First-principles data

SOGGA gives Co2ZrGe2 (Fmmm, #69) a volume of 14.1 Å³/atom. r²SCAN predicts that Bi2OSF2 (Pmc21, #26) has a volume of 17.7 Å³/atom. EAM (force field) gives CoCuAgAl2 (Cmcm, #63) a volume of 14.8 Å³/atom. r²SCAN predicts that FeCo3 (R-3m, #166) has a volume of 11.1 Å³/atom. PBEsol predicts that CaRh2Ge2 (I4/mmm, #139) has a volume of 17.5 Å³/atom. PET-OMat-S (machine-learned potential) predicts that Ba4Mg3Cd (Im-3m, #229) has a volume of 41.2 Å³/atom. MACE-MPA-0 (machine-learned potential) predicts that CoPt2Ni3 (Cm, #8) has a volume of 12.8 Å³/atom. rev-vdW-DF2 gives Ni5AlSe2 (I4/mmm, #139) a volume of 14.5 Å³/atom. LDA predicts that Pd3In (Fmmm, #69) has a volume of 15.3 Å³/atom. optPBE-vdW gives YPo (Fm-3m) a volume of 32.2 Å³/atom. Experiment gives it a volume of 30.53 Å³/atom (diffraction). MACE-MPA-0 (machine-learned potential) gives V3Co (Pm-3n) a volume of 12.4 Å³/atom. PBEsol gives BaZnGe (P63/mmc) a volume of 26.8 Å³/atom. As measured, it has a volume of 27.68 Å³/atom (diffraction). MACE-MPA-0 (machine-learned potential) gives Ca4ZnAl (P4/mmm, #123) a volume of 30.6 Å³/atom. r²SCAN gives PbZrO3 (R3c) a volume of 14.5 Å³/atom. Experimentally, PbZrO3 (Pbam) has a volume of 14.27 Å³/atom (100 K, diffraction). PBEsol predicts that TaNb3C4 (Pm-3m, #221) has a volume of 11.0 Å³/atom. r²SCAN predicts that YScSb2 (Pmmn) has a volume of 27.7 Å³/atom. PBEsol gives CoSnF6 (R-3, #148) a volume of 13.6 Å³/atom. As measured, CoSnF6 (R-3) has a volume of 13.65 Å³/atom (diffraction). HSE06 predicts that HfTiAu2 (C2/m) has a volume of 18.3 Å³/atom. r²SCAN predicts that Ni4Au2Cu2Ag (Cm) has a volume of 13.0 Å³/atom. HSE06 predicts that CaBi2O6 (P-31m, #162) has a volume of 14.8 Å³/atom. PBEsol gives Fe2Co5Ni5 (C2/m, #12) a volume of 10.5 Å³/atom. r2SCAN+D3(BJ)-ATM gives La2Pd6Sn (P-3m1, #164) a volume of 19.8 Å³/atom. PBEsol predicts that La2Ni2Zn (Immm, #71) has a volume of 19.5 Å³/atom. r2SCAN+SOC gives BaPdO3 (C2/m, #12) a volume of 14.9 Å³/atom. PBEsol predicts that TaNbAs4 (P1, #1) has a volume of 17.7 Å³/atom. SevenNet-l3i5 (machine-learned potential) gives SrPbCuO2F2 (Cmcm, #63) a volume of 15.2 Å³/atom. PET-OMAD-S (machine-learned potential) gives CaMgAuIn (Cmc21) a volume of 22.9 Å³/atom. PBEsol predicts that BaAl2S4 (P4/nbm, #125) has a volume of 24.7 Å³/atom. rMS-RPBEl gives SnSe3 (P21/m) (remark: doubtful: it relaxed to a cell whose proportions differ from the given one's by over 8%) a volume of 31.6 Å³/atom. HSE06 gives ScW5 (C2/m) a volume of 16.4 Å³/atom. HISS gives Ca3S5O (Imm2) a volume of 22.5 Å³/atom. LDA gives Sn3AsTe2 (I4/mmm, #139) a volume of 27.8 Å³/atom.